1. HfPt2Se5Te (space group Cm, #8): GW (G0W0@r²SCAN) calculated band gap 1.2 eV
2. LaCo2B2 (space group I4/mmm, #139), (001) plane strained biaxially by -1%: PBEsol electron-phonon resistivity at 300 K 20 micro-ohm cm [lab value: unstrained LaCo2B2 (I4/mmm): resistivity 70 μΩ cm (polycrystal, 300 K, DC four-probe)]
3. Ti6Mo2Cu3Ni (space group I4mm): HSE06 calculated band gap 0.0 eV
4. Ag2InAlO2Se2 (space group P1, #1): PBEsol (remark: doubtful: it relaxed to a cell whose proportions differ from the given one's by over 8%) density of electronic states g(E) within roughly 0.2 eV on either side of the Fermi level 0.115 states/eV per atom
5. ZrVW2 (space group P4/mmm, #123): HSE12 calculated band gap 0.0 eV
6. Cs2Li2Cd2TeSe3 (space group C2, #5): PET-OMat-S (machine-learned potential) enthalpy of formation -1.0 eV atom⁻¹
7. Y7InO12 (space group Pm, #6): SevenNet-0 (machine-learned potential) enthalpy of formation -3.2 eV atom⁻¹
8. SnZrSi2O7 (space group C2): PBEsol Debye temperature from elastic constants 515.7 K
9. YCuSe2 (space group P2/m): PBEsol calculated minimum direct energy gap 0.920 eV
10. NaLiAg2Sr2S4 (space group Cm): r2SCAN enthalpy of formation -1.4 eV atom⁻¹
11. VSbO5 (space group C2/c, #15): r2SCAN lowest optical-branch frequency at the BZ center (negative for an imaginary mode) 25.09 cm^-1
12. GaAlAs2 (space group C2/m, #12), in the unit cell of GaAlP2: HISS calculated minimum direct energy gap 1.292 eV
13. PbHg3Te4 (space group P-43m, #215): WC enthalpy of formation -0.1 eV atom⁻¹
14. ZrTa5 (space group Cmmm, #65): r2SCAN average volume per atom 19 Å³/atom
15. Ag2SOH2 (space group Pmn21): PBEsol average volume per atom 14 Å³/atom
16. ZrPtSi (space group Pnma): PBEsol bulk modulus 200 GPa